[PET-MAD-S 1.6 (machine-learned potential)] rutile TaO2: volume = 11.7 Å³/atom; vs measured: TaO2 (I41/a): volume = 11.31 Å³/atom (diffraction)